First-principles data

Crystal; Symmetry; System; Method; Remark; Electron affinity χ [eV]; experiment
GeBi2Te4; R-3m; sheet, 1 layer; r2SCAN+rVV10; -; 4.18; -
orthorhombic Cd2SeS (100); Pmn21, orthorhombic; 6.4 Å slab; HSE06@PBE; -; 3.94; -
orthorhombic InAl2PAs2 (100); Imm2, orthorhombic; 6.1 Å slab; PBE; -; 4.83; -
monoclinic BiSbSeTe2; P2/m, monoclinic; 2D sheet, 2-layer; r2SCAN+rVV10; -; 4.48; -
SiPb; P63mc; (11-20) surface, 8.8 Å film; PBE; -; 4.27; -
schiavinatoite (BNbO4); -; (110) face, 8.9 Å slab; HSE06@PBE; -; 4.43; -
monoclinic Li3Al2GaO6 (010); C2/m, monoclinic; 12.8 Å slab; PBEsol; -; 2.53; -
monoclinic In4AlAs5 (010); Cm, monoclinic; 4.3 Å slab; PBE; -; 3.57; -
trigonal MgCdZnTe3 (11-20); P3m1, trigonal; 9.1 Å slab; PBE; -; 3.67; -
rhombohedral InAlS3 (10-10); R-3, rhombohedral; 5.5 Å slab; LDA; -; 4.95; -
monoclinic TaNO (100); C2/m, monoclinic; 12.4 Å slab; HSE06@PBE; -; 4.04; -
thorium silicate (ThSiO4); -; (110)-oriented film, roughly 13 Å in thickness, outermost O sites occupied by Se; PBEsol; -; 3.90; -
zinc-blende cadmium sulfide (110); F-43m, cubic; 10.5 Å slab; HSE06@PBE; -; 4.26; CdS (P63mc): electron affinity = 4.5 eV (n-type)
zinc-blende ZnS (110); -; 15.1 Å slab; PBE; -; 3.61; electron affinity = 3.8 eV ((110) face, photoemission ionisation energy minus band gap)
InGaSb2; -; (11-20)-oriented film, ~9 Å thick; LDA; -; 3.90; -
monoclinic Sn3Ge3SeS2Te3 (010); Cm, monoclinic; 6.2 Å slab; revPBE; -; 3.69; -
monoclinic AgInCl4; C2/m, monoclinic; 2D sheet, 2-layer; PW91; -; 4.78; -
orthorhombic SnGeN2 (010); Ima2, orthorhombic; 7.7 Å slab; HSE06+D3(BJ); -; 2.98; -
orthorhombic hafnium silicate (HfSiO4); Cmmm, orthorhombic; (010) face, 16.3 Å slab; HSE06@PBE; -; 5.01; -
2H-tin disulfide; P-3m1, trigonal; 2D sheet, 3-layer; PBE+D3(BJ); -; 5.18; SnS2 (P-3m1): electron affinity = 4.16 eV (single crystal, 300 K, slight surface contamination, possible band bending, XPS and IPES)
zinc-blende BP; F-43m; (110) surface, 6.4 Å film; PBEsol; -; 5.23; -
CdSnS2; R3m; sheet, 1 layer; PBEsol+D3(BJ); doubtful; 5.49; -
Pb2SeTe; R-3m; (11-20) surface, 9.0 Å film; r²SCAN; -; 3.67; -
Mo3SSe3Te2; -; neutral V_Mo (next to 2 S, 2 Se and 2 Te) in a sheet, 27-atom supercell; revPBE; doubtful: the k-points may have missed a band edge, or a crossing of bands; 4.72; -
orthorhombic WMoO6; Pmn21, orthorhombic; 2D sheet, 2-layer; r2SCAN+rVV10; -; 6.96; -
zinc-blende SiGe (110); F-43m, cubic; 7.8 Å thick hydrogen-passivated film; optB88-vdW; -; 3.38; -
InAlN2; R-3m; (11-20) surface, 9.2 Å film; r2SCAN+D4; -; 4.51; -
CdSnP2; R3m; (11-20) surface, 4.2 Å film; PBE+D3(BJ); -; 4.09; CdSnP2 (chalcopyrite, I-42d): electron affinity = 4.41 eV
Ga3AsSb2; Imm2; (100) surface, 4.3 Å film; HSE06; -; 3.59; -
molybdenum diselenide (MoSe2); -; 2D sheet; BLYP; -; 3.57; -
thortveitite-type indium germanate (110); -; 16.0 Å slab; PBE; -; 5.88; -
tetragonal LaBiAl2O6 (100); I-42m, tetragonal; 8.1 Å slab; PBE; -; 3.58; -